{"formula": "L1₂-ordered AgPt3", "case": "+1% uniaxial strain along [110], other dimensions held", "xc": "DFT (r2SCAN)", "calculated energy band gap [eV]": 0.00}
{"formula": "NiOBr", "sg": "No. 59", "case": "on the lattice of TiOBr", "xc": "hybrid DFT (HSE06)", "calculated energy band gap [eV]": 0.00}
{"formula": "Zn2Hg2STe3", "sg": "No. 160", "xc": "DFT (PBEsol)", "calculated energy band gap [eV]": 0.00}
{"formula": "AlScCs2C4O12", "sg": "No. 2", "xc": "DD-r²SCANH", "calculated energy band gap [eV]": 8.47}
{"formula": "Cs2CuMnI5Cl", "sg": "Fmm2", "case": "spins up-up-down", "xc": "PBEsol+U", "calculated energy band gap [eV]": 0.24}
{"formula": "Rh2FeS4", "sg": "No. 2", "case": "on the lattice of FeRh2Se4", "xc": "hybrid DFT (HSE06)", "remark": "doubtful: a control may not isolate what it is meant to, or may not be quite as described", "calculated energy band gap [eV]": 1.25}
{"formula": "YRu", "sg": "R-3m", "xc": "hybrid DFT (HSE06)", "calculated energy band gap [eV]": 0.00}
{"formula": "YVO4", "sg": "I41/amd", "xc": "hybrid DFT (HSE06)", "calculated energy band gap [eV]": 4.45, "expt.": "band gap 3.8 eV"}
{"formula": "V4Ti3Nb2", "sg": "No. 164", "case": "-1% biaxial strain in the (0001) plane", "xc": "HISS", "calculated energy band gap [eV]": 0.00}
{"formula": "Tl2LiAgBr2Cl2", "sg": "Pmm2", "case": "on the lattice of Cs2LiAgBr2Cl2", "xc": "vdW-DF3-opt1", "calculated energy band gap [eV]": 1.77}
{"formula": "Pb3S2Br2", "sg": "No. 12", "xc": "hybrid DFT (HSE06)", "calculated energy band gap [eV]": 1.91}
{"formula": "chalcopyrite AgGaSe2", "sg": "I-42d", "case": "+0.75% shear strain between [110] and [001]", "xc": "DFT (LDA)", "calculated energy band gap [eV]": 0.25, "expt.": "unstrained AgGaSe2 (I-42d): band gap 1.79 eV (single crystal, 80 K, optical absorption edge)"}
{"formula": "HgSnPbSe3", "sg": "No. 11", "xc": "DFT (r2SCAN)", "calculated energy band gap [eV]": 0.75}
{"formula": "PtSnS4", "sg": "No. 156", "xc": "GW (G0W0@PBEsol)", "calculated energy band gap [eV]": 1.22}
{"formula": "Ca3PbSe4", "sg": "Imma", "xc": "DFT (LDA)", "calculated energy band gap [eV]": 1.50}
{"formula": "Ag2SrGeS2Se2", "sg": "No. 18", "xc": "hybrid DFT (HSE06)", "calculated energy band gap [eV]": 1.24}
{"formula": "Ga2Cr3", "sg": "No. 127", "xc": "DFT (PBEsol)", "remark": "not the ground state", "calculated energy band gap [eV]": 0.00}
{"formula": "SnGeO4", "sg": "Cmmm", "case": "+2.4% biaxial strain in the (100) plane", "xc": "hybrid DFT (HSE06)", "calculated energy band gap [eV]": 2.49}
{"formula": "AgTeO3", "sg": "No. 11", "xc": "DFT (r2SCAN)", "calculated energy band gap [eV]": 1.69}
{"formula": "AlLuH6", "sg": "No. 166", "case": "at 8 GPa", "xc": "DD-r²SCANH", "calculated energy band gap [eV]": 3.47}
{"formula": "Sc2ZnGeO5", "sg": "P3m1", "xc": "AK13", "calculated energy band gap [eV]": 2.59}
{"formula": "C5As4", "sg": "No. 161", "case": "at 4 GPa", "xc": "MN12-SX", "calculated energy band gap [eV]": 0.00}
{"formula": "Hf2Zr3S7Se3", "sg": "No. 156", "xc": "r²SCAN+rVV10", "calculated energy band gap [eV]": 0.41}
{"formula": "YSc5N6", "sg": "No. 123", "xc": "DFT (LDA)", "calculated energy band gap [eV]": 0.00}
{"formula": "TaCs2OI5", "sg": "No. 107", "xc": "DFT (LDA)", "calculated energy band gap [eV]": 0.56}
{"formula": "antimony(III) telluride", "sg": "No. 167", "case": "+2% uniaxial strain along [1-100], other dimensions held", "xc": "DFT (LDA)", "calculated energy band gap [eV]": 0.00, "expt.": "unstrained Sb2Te3 (rhombohedral tetradymite-type, R-3m): band gap 0.24 eV (300 K, tunnelling spectroscopy)"}
{"formula": "NiPd4In", "sg": "Cmmm", "case": "at 1.5 GPa", "xc": "hybrid DFT (HSE06)", "calculated energy band gap [eV]": 0.00}
{"formula": "thallium(I) oxide", "sg": "No. 166", "xc": "TASK", "calculated energy band gap [eV]": 1.52}
{"formula": "Zn4YBa3", "sg": "No. 123", "xc": "DFT (r2SCAN)", "calculated energy band gap [eV]": 0.00}
{"formula": "C7H8As2O2", "sg": "No. 9", "xc": "HSEsol", "calculated energy band gap [eV]": 1.49}
{"formula": "barium hexafluorostannate", "sg": "No. 225", "case": "+1.6% biaxial strain in the (111) plane", "xc": "evGW@r²SCAN", "calculated energy band gap [eV]": 11.83}
{"formula": "L12 Rh3Ti", "case": "+5.4% shear strain between [110] and [001]", "xc": "HSE03", "calculated energy band gap [eV]": 0.00, "expt.": "unstrained Rh3Ti (Pm-3m): band gap 0 eV (a metal, no gap)"}